Simulation summary

Experimentally, bulk PdSe2 (Pbca) has a band gap of 0.4 eV (powder, resistivity). Calculations on pyrite palladium diselenide(010) (15.0 Å film) with HSE12 yield a calculated Eg of 0.00 eV.
Calculations on the (11-20) surface of trigonal Li3SmBi2 intermetallic in P-3m1, trigonal (4.7 Å film) with GGA-PBEsol yield a calculated Eg of 0.00 eV.
Calculations on the (11-20) surface of KN3 in R-3m (6.2 Å film) with HSE yield a calculated Eg of 4.56 eV.
With HSEsol+SOC, we obtain for the (100) surface of orthorhombic barium copper silicide (BaCu2Si) in Pmmn, orthorhombic (12.5 Å film) a calculated Eg of 0.00 eV.